Computed values

Nb2Co3Cu (space group Ama2), (010) facet, 12.3 Å thick layer by MACE-MPA-0 (machine-learned potential) => specific surface energy 2.2 J m⁻²
InGa2Te3 (space group C2/m), sheet, 1 layer by r2SCAN+D3(BJ) => cleavage energy E_cl 0.2 J m⁻²
Ti6Ru7Al16 (space group Fm-3m), neutral Ru vacancy (site 2 of 2), vs. pure elements, 29 atoms/cell by LAK (remark: doubtful: it includes the strain energy of another functional's geometry) => defect formation enthalpy ΔH_f 2.2 eV
TaW2Mo3 (space group P4/mmm) by r2SCAN+SOC => D(E) averaged from about 0.4 eV below to about 0.4 eV above E_F 0.448 states/eV per atom
MgNi2In4 (space group R-3m), (10-11) facet, 7.4 Å thick layer by r2SCAN (remark: doubtful) => D(E) averaged from about 0.2 eV below to about 0.2 eV above E_F 0.526 states/eV per atom
CsRbAu2 (space group Amm2), (010) surface, 12.3 Å film by N12 => ionization energy 2.1 eV
chalcopyrite lithium gallium selenide by PET-MAD-S 1.6+D3(BJ) (machine-learned potential) => compression modulus 40 GPa
MgGa2Al2 (space group I4/mmm), (100) surface, 8.2 Å film by r2SCAN (remark: doubtful) => D(E) averaged from about 0.2 eV below to about 0.2 eV above E_F 0.328 states/eV per atom
Zr6V5BiC2 (space group Cm), close pair by optB88-vdW (remark: doubtful: it includes the strain energy of another functional's geometry) => pair interaction energy E_int (negative values indicate attraction) -0.056 eV
Pb4S3Se (space group Cmmm), As substituting for S (site 3 of 3), 1 in 12 by LDA => computed E_LUMO − E_HOMO 0.000 eV
Hf4MnFe3 (space group P4/mmm) by r2SCAN => D(E) averaged from about 0.2 eV below to about 0.2 eV above E_F 0.413 states/eV per atom, spin polarisation in the vicinity of the Fermi level -47.58 %, G_VRH 86.04 GPa, Young's modulus (Voigt–Reuss–Hill average) 194.0 GPa, c11 189.9 GPa, c12 -12.60 GPa
Mg5GaSn (space group P4/mmm), Si substituting for Ga, 1 in 8 by PBEsol => energy of substitution 0.2 eV
Ca2Au3Bi (space group P6/mmm) by PBEsol (remark: doubtful) => D(E) averaged from about 0.4 eV below to about 0.4 eV above E_F 0.365 states/eV per atom
TiVAl2 (space group I4/mmm), (100) facet, 9.6 Å thick layer by r2SCAN => specific surface energy 1.9 J m⁻²
SrPtCuAl5 (space group Imm2) by PBEsol => atomic volume 18 Å^3/atom
CoNi4O8 (space group C2/m), Pt-for-Ni substitution (site 3 of 3), site fraction 1/8 by PBEsol (remark: doubtful: the cell isn't fully relaxed) => D(E) averaged from about 0.4 eV below to about 0.4 eV above E_F 0.567 states/eV per atom, spin polarisation in the vicinity of the Fermi level -26.61 %, total spin moment per cell 1.653 μB, largest atomic spin magnetic moment 1.224 μB
LaNi4Si2 (space group I4/mcm), (101) facet, 7.7 Å thick layer by PBEsol => D(E) averaged from about 0.2 eV below to about 0.2 eV above E_F 0.701 states/eV per atom
Ta3W13 (space group Amm2), neutral C interstitial, 32-atom cell by PBEsol => D(E) averaged from about 0.4 eV below to about 0.4 eV above E_F 0.427 states/eV per atom
GeSi2 (space group I41/amd), (110) facet, 6.9 Å slab, dangling bonds saturated with H by HSE06 => ionization energy 5.6 eV
Ti4TaAl2C3 (space group R3m), S-for-C substitution (site 3 of 3), site fraction 1/12 by r2SCAN => energy of substitution -0.1 eV
Ta5Si3 (space group Fmmm), Cd substituting for Si (10-fold site), 1 in 12 by PET-OMat-S (machine-learned potential) => energy of substitution 2.5 eV
Y2NBi (space group P4/nmm), (100) facet, 11.3 Å thick layer by r2SCAN => specific surface energy 1.1 J m⁻²
Ga4Al3As7 (space group R3), neutral Al antisite on the Ga site (site 2 of 2), 42 atoms per supercell by r2SCAN => computed widest band gap in the vicinity of the Fermi level 1.724 eV, computed E_LUMO − E_HOMO 1.724 eV
stibnite antimony trisulfide by r2SCAN+D3(BJ) => atomic volume 24 Å^3/atom [experiment: volume 24.16 Å³/atom (diffraction)]
TiTaMo4 (space group Cmmm) by PET-OMat-S (machine-learned potential) => formation enthalpy -0.2 eV/atom
delafossite copper gallium oxide (space group R-3m), Na-for-Ga substitution, doped with 14.3% sodium by PBEsol => total spin moment per cell 2 μB, largest atomic spin magnetic moment 0.221 μB
Nb5SnGe2 (space group Fmmm), neutral Ge vacancy (site 1 of 2), 32 atoms per supercell by PBEsol+DMFT => largest persistent d-electron local moment in the paramagnet 0.099 μB, largest instantaneous d-electron local moment 1.753 μB
Ti2RhSi2 (space group P4/mbm) by r2SCAN+SOC => formation enthalpy -0.9 eV/atom
Ti2Mo2N3 (space group I4/mmm), (100) surface, 6.3 Å film by PBEsol => D(E) averaged from about 0.2 eV below to about 0.2 eV above E_F 0.609 states/eV per atom
RbK2OsO4 (space group I-4m2), (100) surface, 6.3 Å film by WC => ionization energy 2.7 eV
Ta3Ir4Al (space group P4/mmm) by PBEsol => atomic volume 15 Å^3/atom
Mg5Hf3 (space group P4/mmm) by r2SCAN => formation enthalpy 0.0 eV/atom